- CrAlP (I4mm): r2SCAN + SOC r2SCAN gap with the coupling 0.12 eV
- CsCuTc2O8 (P-3): r2SCAN + SOC r2SCAN gap with the coupling 1.04 eV
- Bi3CoO7 (Ama2): r2SCAN + SOC r2SCAN gap with the coupling 0.39 eV
- Sr3W2O9 (C2/c): r2SCAN + SOC r2SCAN gap with the coupling 3.24 eV
- C17H11N3 (P-1): r2SCAN + SOC r2SCAN gap with the coupling 2.13 eV
- ordered BaGe2.5Si1.5O9 (P-6): r2SCAN + SOC r2SCAN gap with the coupling 4.16 eV
- ordered Ga0.25Al0.75N (Pmn2_1): r2SCAN + SOC r2SCAN gap with the coupling 4.18 eV; vs lab value: Ga0.25Al0.75N (alloy, wurtzite, P63mc): band gap = 5.25 eV (film, 300 K, deep-UV photoluminescence)
- Cs2ZrP2 (Ibam): r2SCAN + SOC r2SCAN gap with the coupling 0.98 eV
- K2GeP2 (Ibam): r2SCAN + SOC r2SCAN gap with the coupling 1.38 eV
- ordered Cs0.5Rb0.5Se (P-62m): r2SCAN + SOC r2SCAN gap with the coupling 1.26 eV
- BaAuSbSe3 (P2_1/m): r2SCAN + SOC r2SCAN gap with the coupling 0.48 eV
- RbI2Br (Cm): r2SCAN + SOC r2SCAN gap with the coupling 1.55 eV
- Tl2Sr3Cl8 (C2/m): r2SCAN + SOC r2SCAN gap with the coupling 4.50 eV
- K3PaSe8 (I-42m): r2SCAN + SOC r2SCAN gap with the coupling 1.21 eV
- ordered Hf0.5Zr0.5S2 (C2/m): r2SCAN + SOC r2SCAN gap with the coupling 1.16 eV
- RbCuCl4 (C2/c): r2SCAN + SOC r2SCAN gap with the coupling 0.88 eV
- BaCa2Zr2O7 (Imm2): r2SCAN + SOC r2SCAN gap with the coupling 3.51 eV
- ordered Hg0.5Zn0.5Te (Pna2_1): r2SCAN + SOC r2SCAN gap with the coupling 0.41 eV
- KHgI3·H2O (Pna2_1): r2SCAN + SOC r2SCAN gap with the coupling 1.82 eV
- C15H15ClN4O4 (P-1): r2SCAN + SOC r2SCAN gap with the coupling 1.52 eV
- LaAgP2Se6 (P-31c): r2SCAN + SOC r2SCAN gap with the coupling 1.71 eV
- LaTaN3 (P2_1/c): r2SCAN + SOC r2SCAN gap with the coupling 0.75 eV
- Ba2CeAg2Se5 (C2/m): r2SCAN + SOC r2SCAN gap with the coupling 0.24 eV
- ScAlCl6 (C2): r2SCAN + SOC r2SCAN gap with the coupling 4.13 eV